Computed values

Q: What does HSE12s give for ZrTiGe [I4/mmm]?
A: The calculated band-gap energy is 0.0 eV.

Q: What does DFT (LDA) give for LaZrNi<sub>2</sub>Ge<sub>2</sub> [P-3m1]?
A: The N(E) within ~0.2 eV of E<sub>F</sub> is 0.612 states/eV per atom.

Q: What does DFT-PBEsol give for MgY2GeO6 [R-3]?
A: The volume is 11 A^3/atom.

Task: estimate the DFT-r2SCAN result for strontium scandate [Ama2] (-0.5% (010) biaxial strain).
Answer: total energy per atom referenced to zero strain 0.256 meV atom⁻¹ and direction-averaged in-plane stress σ<sub>ip</sub> (positive for tension) -0.489 GPa

Q: What does DFT-r2SCAN give for rubidium dichloroiodate [P6<sub>3</sub>/mmc]?
A: The one-third of the trace of the high-frequency dielectric tensor is 2.443, the directionally averaged long-wavelength refractive index is 1.563 and the Δn (n<sub>e</sub> − n<sub>o</sub>) is 0.423.

Q: What does r2SCAN+D3(BJ)-ATM give for Al4PAsSb2 [P3m1]?
A: The volume is 25 A^3/atom.

Task: estimate the DFT-r2SCAN result for K2SnHfTe3Se [Pm].
Answer: calculated band-gap energy 0.4 eV

Q: What does DFT-HSE06 give for Ag<sub>3</sub>TiF<sub>7</sub> [Cm] (cell parameters taken from Ag<sub>3</sub>HfF<sub>7</sub>) (remark: without LO-TO splitting)?
A: The highest phonon wavenumber at q = 0 (without LO–TO splitting) is 543 cm-1.

Q: What does DFT-PBEsol give for VAu7 [Fm-3m]?
A: The N(E) within ~0.2 eV of E<sub>F</sub> is 0.711 states/eV per atom, the spin polarization ratio near the Fermi energy is 45.44 % and the max. atomic spin moment m<sub>s</sub> is 2.656 μ_B.

Q: What does DFT-HSE06 give for TiMnGa<sub>2</sub> [P4/mmm]?
A: The calculated band-gap energy is 0.0 eV.

Task: estimate the r2SCAN+SOC result for Ca<sub>2</sub>P [I4<sub>1</sub>/amd].
Answer: N(E) within ~0.2 eV of E<sub>F</sub> 0.884 states/eV per atom

Q: What does rVV10 give for HfPt<sub>2</sub>Se<sub>5</sub>Te [Cm]?
A: The Voigt–Reuss–Hill shear modulus is 17.74 GPa, the Young's modulus (Voigt–Reuss–Hill average) is 46.01 GPa and the Poisson's ratio (Voigt–Reuss–Hill average) is 0.297.

Q: What does vdW-DF-C09 give for SrSb<sub>2</sub>O<sub>4</sub> [C2/m] (remark: doubtful: it relaxed to a cell whose proportions differ from the given one's by over 8%)?
A: The volume is 17 A^3/atom.

Task: estimate the SevenNet-l3i5 (machine-learned potential) result for PtGe2 [Fm-3m].
Answer: volume 18 A^3/atom
When PtGe2 (Pnnm) is measured, the volume is 17.39 Å³/atom (diffraction).

Task: estimate the BEEF-vdW result for Hf<sub>2</sub>S<sub>3</sub>Te [Pm].
Answer: N(E) within ~0.2 eV of E<sub>F</sub> 0.067 states/eV per atom

Q: What does BLYP give for MgCdSe<sub>2</sub> [P-4m2] (cell parameters taken from MgCdS<sub>2</sub>)?
A: The calculated band-gap energy is 1.8 eV.

Q: What does DFT-HSE06 give for GaPO4 [I-4] (+1.5% uniaxial strain along [110])?
A: The unit-cell parameter c is 7.408 Å, the ρ<sub>calc</sub> is 2.922 g cm⁻³, the mean nearest-neighbour (NN) spacing is 1.575 Å, the minimum first-shell coordination distance d<sub>min</sub> of Ga is 1.819 Å, the longest Ga bond length in the first coordination shell is 1.819 Å and the ⟨ε<sub>⊥</sub>⟩ is -0.241 %.
In experiments on unstrained GaPO4 (trigonal (quartz form), P3121), the density is 3.54 g/cm³ (X-ray density).

Q: What does DFT (LDA) give for HgZn<sub>5</sub>Te<sub>6</sub> [C222]?
A: The calculated smallest valence-to-conduction band gap at the same k-point is 0.631 eV.

Task: estimate the r2SCAN+D3(BJ)-ATM result for AlScIn<sub>2</sub>N<sub>4</sub> [C2/m].
Answer: ΔH<sub>f</sub> -0.8 eV/atom

Q: What does PET-OMAD-S (machine-learned potential) give for OsGa<sub>3</sub> [P4<sub>2</sub>/mnm] (6 GPa)?
A: The volume is 17 A^3/atom.

Q: What does PBEsol+DMFT give for TiSiC<sub>2</sub> [P3m1] (3 GPa)?
A: The maximum long-time d-shell magnetic moment in the paramagnetic phase is 0.000 μ_B and the maximum instantaneous local moment of a d shell is 1.461 μ_B.

Task: estimate the DFT-r2SCAN result for In<sub>2</sub>GaAlSbAs<sub>3</sub> [P1].
Answer: volume 27 A^3/atom

Task: estimate the rev-vdW-DF2 result for Ta<sub>3</sub>Ni [P4/mmm].
Answer: volume 16 A^3/atom

Q: What does PET-MAD-S 1.6 (machine-learned potential) give for Mg<sub>2</sub>ZnO<sub>3</sub> [P4<sub>2</sub>/mmc]?
A: The orientation-averaged phonon thermal conductivity at 300 K is 22.32 W/mK, the lattice thermal conductivity perpendicular to the c axis at 300 K is 20.86 W/mK, the κ<sub>ph</sub> ∥ c at 300 K is 25.23 W/mK and the average κ<sub>L</sub> at 300 K (isotopically pure) is 23.34 W/mK.